Formula; Space group; Case; experimental value; Method; Remark; Highest zone-center phonon frequency [cm⁻¹]
HgAg2SiSTe3; Cm; -; -; r²SCAN; without LO-TO splitting; 521
InCs2H5; P4/mmm; -; -; GGA-PBEsol; without LO-TO splitting; 1329
Zn7Ta; Fm-3m; -; -; PET-OMAD-S (machine-learned potential); without LO-TO splitting; 223
MgGeF6; P-31c; -; -; SevenNet-0 (machine-learned potential); without LO-TO splitting; 649
MgPb5Se3S3; P4/mmm; -; -; PET-MAD-S 1.6 (machine-learned potential); without LO-TO splitting; 257
Pt2TaMg; Fm-3m; -; -; vdW-DF3-opt2; without LO-TO splitting; 279
Ti4Ag; R-3m; -; -; MACE-MPA-0 (machine-learned potential); without LO-TO splitting; 215
β-V2Mn2O7; C2/m; -2.4% equibiaxial strain in (001); -; GAM; without LO-TO splitting; 837
ZnCd3S3Se; R3m; -; -; PET-OMat-S (machine-learned potential); without LO-TO splitting; 255
CaHfPb2O6; P4mm; -; -; MACE-MPA-0 (machine-learned potential); without LO-TO splitting; 705
Mn6NO; R-3; -; -; GGA-PBEsol; "not the ground state; doubtful; without LO-TO splitting"; 655
PdRhV6; Pm-3; -; -; GGA-PBEsol; without LO-TO splitting; 293
RhSi2; Fm-3m; -; -; PET-MAD-S 1.6 (machine-learned potential); without LO-TO splitting; 286
Al5Pt2Co2Rh; P4/mmm; -; -; HISS; "doubtful; without LO-TO splitting"; 398
WNb2ZrC4; C2/m; -; -; SevenNet-l3i5 (machine-learned potential); without LO-TO splitting; 664
CaInSeS; R3m; -; -; SevenNet-0 (machine-learned potential); without LO-TO splitting; 209
SnZn2Ba2; C2/c; -; -; SevenNet-0 (machine-learned potential); without LO-TO splitting; 102
CS14; R-3m; at 1.5 gigapascals; -; r²SCAN+D3(BJ); without LO-TO splitting; 1551
GaAg2PtSc4; R-3m; -; -; PET-OMat-S (machine-learned potential); without LO-TO splitting; 218
ZrHf3O8; Amm2; +2% equibiaxial strain in (001); -; GGA-PBEsol; without LO-TO splitting; 644
LuInSn2; P4/nmm; -; -; PET-OMAD-S (machine-learned potential); without LO-TO splitting; 140
NiTi8; I4/mmm; -; -; MACE-MPA-0 (machine-learned potential); without LO-TO splitting; 207
NbBaB4; P6/mmm; -; -; GGA-PBEsol; without LO-TO splitting; 762
Al3Co2; I4/mmm; -; -; PET-OMat-S (machine-learned potential); without LO-TO splitting; 395
W3HfN2; P4mm; -; -; GGA-PBEsol; without LO-TO splitting; 636
Pd2PtCd; P4/mmm; -; -; HSE; without LO-TO splitting; 200
HgMgBa2O4; P2/m; -; -; PET-OMat-S (machine-learned potential); without LO-TO splitting; 752
Hg2MgTe3; P-3m1; -; -; PET-OMAD-S (machine-learned potential); without LO-TO splitting; 187
CuAgNa2Te2; P-6m2; -; -; SevenNet-0 (machine-learned potential); without LO-TO splitting; 177
S2As2O9; P21/c; at 1 GPa; -; MACE-MPA-0+D3(BJ) (machine-learned potential); without LO-TO splitting; 1225
Si; C2/m; +3.6% biaxial strain in the (010) plane, other dimensions held; unstrained Si (diamond cubic, Fd-3m): highest zone-centre phonon 520 cm⁻¹ (single crystal, micro-Raman); DFT-LDA; without LO-TO splitting; 500
Al7Ag; Fm-3m; -; -; EAM (force field); without LO-TO splitting; 300